## triclinic Cu2Ge2MoTe5 (P-1)
r²SCAN+rVV10 results
density: 6.62 g/cm³
energy above competing phases: 83 meV/atom
cohesive energy: 3.57 eV/atom
states at Fermi level: 0.11 per eV per atom

## monoclinic V2O5 (C2/m)
r²SCAN+rVV10 results
calculated least direct gap: 2.07 eV
expt.: V2O5 (Pmmn): smallest direct gap 2.3 eV (powder, diffuse reflectance)

## monoclinic SrNi2O4 (P21/m)
PBEsol+DMFT at 600 K results
magnetic ions' share of the states at the poorer edge of that gap: 0.00 %

## monoclinic FeNi3As8(120) slab (P2/m)
r²SCAN results
surface energy: 0.77 J/m²